Simulation summary

At the r2SCAN+U level, Ba<sub>2</sub>CuWO<sub>6</sub> (C2, No. 5) shows an average volume per atom of 14.0 Å^3/atom. Experiment gives Ba2CuWO6 (I4/m) a volume of 13.37 Å³/atom (diffraction).

According to r²SCAN, K<sub>2</sub>TaF<sub>7</sub> (Pnma, No. 62) has an average volume per atom of 16.1 Å^3/atom. Measurements on K2TaF7 (P21/c) find a volume of 15.84 Å³/atom (diffraction).